{"formula": "beta-cristobalite-type germanium oxide", "sg": "I-42d", "xc": "RPBE", "mean atomic volume [Å3/atom]": 16.9, "observed": "GeO2 (P42/mnm): volume 9.26 Å³/atom (diffraction)"}
{"formula": "Hf2ZrCN2", "sg": "P-3m1", "xc": "DFT-LDA", "electronic density of states near the Fermi level (within about 0.2 eV) [states/eV per atom]": 0.269}
{"formula": "rock-salt barium monoselenide", "sg": "Fm-3m", "case": "-1.5% strain along the [110] axis, no transverse cell relaxation", "xc": "GW (G0W0 from PBE)", "calculated E_g^dir [eV]": 3.243, "observed": "unstrained BaSe (NaCl structure, Fm-3m): smallest direct gap 3.66 eV (2 K, at X)"}
{"formula": "hcp rhenium", "sg": "P6_3/mmc", "case": "pressure: 2 GPa", "xc": "PET-OMAD-S (machine-learned potential)", "bulk modulus K [GPa]": 336, "observed": "Re (P63/mmc) at ambient pressure: bulk modulus 372 GPa (298 K, isothermal)"}
{"formula": "GaAlN2", "sg": "P3m1", "xc": "DFT (PBEsol)", "ρ_calc [g cm⁻³]": 4.741, "average distance from each atom to its closest neighbor [angstrom]": 1.909, "length of lattice vector a [angstrom]": 3.146, "unit-cell parameter c [angstrom]": 5.096, "average of the 4 shortest interatomic distances from the Ga site [angstrom]": 1.940}
{"formula": "strontium magnesium oxide (SrMgO2)", "sg": "P4/mmm", "xc": "PBEsol+D3(BJ)", "bulk modulus K [GPa]": 118}
{"formula": "scandium gallium aluminum nitride (ScGaAl2N4)", "sg": "P4mm", "xc": "PET-MAD-S 1.6 (machine-learned potential)", "lowest optical-branch frequency at the BZ center (negative for an imaginary mode) [cm⁻¹]": 151.6}
{"formula": "NbWMoNi", "sg": "F-43m", "xc": "r2SCAN meta-GGA", "elastic stiffness coefficient c44 [GPa]": 97.21, "orientationally averaged unscreened plasma frequency [eV]": 4.846, "mean ρ_0 × λ over crystal directions [10⁻¹⁶ Ω m²]": 7.848, "Voigt-Reuss-Hill Poisson ratio ν_VRH": 0.389}
{"formula": "In2PAs", "sg": "P-4m2", "xc": "DFT (PBEsol)", "remark": "doubtful: the gap is so narrow that the bands may be crossed or inverted", "calculated bandgap energy [eV]": 0.05}
{"formula": "ordered Mg0.5Zn0.5O", "sg": "R-3m", "case": "+1.5% equibiaxial strain in (11-20)", "xc": "PET-OMAD-S (machine-learned potential)", "mean atomic volume [Å3/atom]": 9.7}
{"formula": "AuIn2 intermetallic", "sg": "Fm-3m", "case": "ε_[001] = +1%, uniaxial", "xc": "DFT (PBEsol)", "mean atomic volume [Å3/atom]": 23.4, "observed": "unstrained AuIn2 (Fm-3m): volume 22.91 Å³/atom (diffraction)"}
{"formula": "ScAlN2", "sg": "P3m1", "case": "+1.6% biaxial strain in the (0001) plane", "xc": "DFT (PBEsol)", "polycrystalline shear modulus in the Voigt-Reuss-Hill approximation [GPa]": 52.24, "Young's modulus E in the Hill approximation [GPa]": 139.3, "elastic stiffness coefficient c11 [GPa]": 264.1, "elastic stiffness coefficient c12 [GPa]": 128.8, "elastic stiffness coefficient c13 [GPa]": 133.1}
{"formula": "scheelite-type barium molybdate(VI)", "case": "pressure: 6 GPa", "xc": "DFT (PBEsol)", "remark": "doubtful", "unit-cell parameter c [angstrom]": 12.12, "observed": "BaMoO4 (tetragonal, I41/a) at ambient pressure: a = 5.57, c = 12.786 Å"}
{"formula": "RuIrGeV", "sg": "P4mm", "xc": "DFT-LDA", "electronic density of states near the Fermi level (within about 0.2 eV) [states/eV per atom]": 0.855, "average Fermi velocity [10⁵ m/s]": 3.736}
{"formula": "ceria (CeO2)", "sg": "Fm-3m", "case": "-1.5% biaxial strain in the (001) plane", "xc": "r2SCAN meta-GGA", "ρ_calc [g cm⁻³]": 7.272, "average distance from each atom to its closest neighbor [angstrom]": 2.337, "distance from oxygen to the closest atom in its first coordination shell [angstrom]": 2.337, "distance from O to its farthest first-shell neighbor [angstrom]": 2.337, "perpendicular strain ε_⊥ along the (001) normal [%]": 0.915, "observed": "unstrained CeO2 (Fm-3m): density 7.22 g/cm³"}
{"formula": "AlSb", "sg": "F-43m", "case": "at 4 GPa", "xc": "DFT (PBEsol)", "mean atomic volume [Å3/atom]": 27.3, "observed": "AlSb (F-43m) at ambient pressure: volume 28.86 Å³/atom (diffraction)"}
{"formula": "B2 SrCd", "case": "[001]–[110] shear strain: +1.12%", "xc": "r2SCAN meta-GGA", "electronic density of states near the Fermi level (within about 0.2 eV) [states/eV per atom]": 0.687, "average Fermi velocity [10⁵ m/s]": 6.276, "energy relative to the unstrained structure [meV atom⁻¹]": 0.262, "shearing stress (τ) [GPa]": 0.227}
{"formula": "rubidium bismuth sulfide (RbBiS2)", "sg": "R-3m", "xc": "r2SCAN meta-GGA", "mean atomic volume [Å3/atom]": 28.8}
{"formula": "B2 YAu", "xc": "PET-OMAD-S (machine-learned potential)", "elastic Debye temperature θ_D [K]": 213.3}
{"formula": "RuAl2", "sg": "I4/mmm", "xc": "DFT-LDA", "calculated bandgap energy [eV]": 0.00, "observed": "RuAl2 (Fddd): band gap 0.3 eV (polycrystal, 95% dense, Arrhenius fit of resistivity above 500 K)"}
{"formula": "strontium magnesium antimonide (SrMg2Sb2)", "sg": "P-3m1", "xc": "DFT (PBEsol)", "polycrystalline shear modulus in the Voigt-Reuss-Hill approximation [GPa]": 26.99, "Young's modulus E in the Hill approximation [GPa]": 66.36, "elastic stiffness coefficient c11 [GPa]": 79.57, "elastic stiffness coefficient c12 [GPa]": 26.08, "elastic stiffness coefficient c13 [GPa]": 22.57}
{"formula": "Pd", "sg": "Fm-3m", "xc": "PBE+SOC", "electronic density of states near the Fermi level (within about 0.2 eV) [states/eV per atom]": 2.048, "average Fermi velocity [10⁵ m/s]": 2.897, "orientationally averaged unscreened plasma frequency [eV]": 7.191, "mean ρ_0 × λ over crystal directions [10⁻¹⁶ Ω m²]": 4.241, "observed": "plasma energy 5.5 eV"}
{"formula": "boron nitride", "sg": "Fmm2", "case": "+0.5% equibiaxial strain in (010)", "xc": "HSE06 hybrid DFT", "calculated E_g^dir [eV]": 5.872, "observed": "BN (hexagonal (h-BN), P63/mmc): smallest direct gap 6.45 eV (film, doped, 300 K, photocurrent excitation spectroscopy)"}
{"formula": "Ta3Al intermetallic", "sg": "P6_3/mmc", "xc": "DFT (PBE)", "electronic density of states near the Fermi level (within about 0.2 eV) [states/eV per atom]": 1.338}